tetragonal Ag3 Sc2 (I4/mmm)
functional: rev-vdW-DF2
atomic volume: 19.0 A^3/atom

cubic H6 Ru1 Sr2 (Fm-3m)
functional: PET-OMAD-S (machine-learned potential)
G_VRH: 30.13 GPa
E_VRH: 74.84 GPa
second-order elastic constant C11: 96.60 GPa
second-order elastic constant C12: 24.24 GPa
second-order elastic constant C44: 26.65 GPa
Voigt-Reuss-Hill Poisson ratio ν_VRH: 0.242

tetragonal Ba1 La1 O1 (P4/nmm)
functional: HSE12s
lowest q = 0 optical phonon frequency ν_opt (minus sign if imaginary): 18.74 cm^-1

PbO2 (Pnma)
functional: HSE06
atomic volume: 13.1 A^3/atom
experiment: PbO2 (P42/mnm): volume 13.88 Å³/atom (diffraction)

triclinic Cd2 S1 Se2 Te1 Zn2 (P1)
functional: AM05
enthalpy of formation: -0.56 eV atom⁻¹

Na4HClBr2 (P2/m)
functional: HSE06
atomic volume: 23.1 A^3/atom

α-cristobalite germania (P4_12_12), biaxially strained by +2% in the (110) plane
functional: PET-OMAD-S (machine-learned potential)
atomic volume: 15.2 A^3/atom
experiment: unstrained GeO2 (P42/mnm): volume 9.22 Å³/atom (diffraction)

PtNO2F6 (Cmmm), at 6 GPa
functional: LDA
magnetic moment: 0.09 μ_B/atom

Cu7Ag (Fm-3m)
functional: HSE06
lowest q = 0 optical phonon frequency ν_opt (minus sign if imaginary): 86.02 cm^-1

tetragonal Ir1 Sr1 Ti1 (P4/nmm)
functional: SCAN
mean density of states in a window of roughly ±0.2 eV centred on EF: 1.022 states/eV per atom

tetragonal Ge1 Li2 Ra1 Se4 (I-42m), +1.6% (001) biaxial strain, out-of-plane dimension fixed
functional: HSE06
theoretical band gap: 2.45 eV

GaAl6Sb4As3 (R3m)
functional: SCAN
theoretical lowest direct bandgap: 0.546 eV